First-principles data

Crystal & Symmetry & System & measured & Functional & Remark & Computed E$_{g}$ [eV] \\
\hline
NbHfSrNaO$_{6}$ & F$\bar{4}$3m & - & - & HSE06@PBE & - & 4.42 \\
RbCsP$_{2}$O$_{5}$ & P1 & - & - & GGA-PBEsol & - & 4.28 \\
Cd$_{3}$SSe$_{2}$ & P3m1 & - & - & GW (G0W0 from r2SCAN) & - & 1.52 \\
MnPd$_{2}$Ga intermetallic & Fm$\bar{3}$m & - & - & r²SCAN & - & 0.00 \\
cobalt distannide & I4/mcm & - & - & revTPSS & - & 0.00 \\
rock salt yttrium nitride & Fm$\bar{3}$m & +0.8% biaxial strain in the (110) plane & unstrained YN (Fm-3m): band gap = 1.5 eV & GW (G0W0 from r2SCAN) & - & 0.79 \\
Sn$_{2}$As$_{2}$Se$_{5}$ & P$\bar{3}$m1 & P-3m1 order with 29% unlike pairs & - & rev-vdW-DF2 & doubtful: the gap is so narrow that the bands may be crossed or inverted & 0.07 \\
lead metastannate & Fd$\bar{3}$m & at 6 GPa & PbSnO3 (Fd-3m) at ambient pressure: band gap = 2.8 eV (powder, UV-vis diffuse reflectance) & GGA-PBEsol & - & 0.00 \\
rorisite (CaFCl) & P4/nmm & +1.2% biaxial strain in the (001) plane & - & evGW@r2SCAN & - & 10.17 \\
ordered AlP$_{0.25}$As$_{0.75}$ & Amm2 & - & - & B3PW91 & - & 2.60 \\
TiAlO₃ & Pnma, No. 62 & - & - & SCAN & doubtful: the gap is so narrow that the bands may be crossed or inverted & 0.10 \\
TiMo$_{2}$ intermetallic & P6$_{3}$/mmc & - & - & HSE & - & 0.00 \\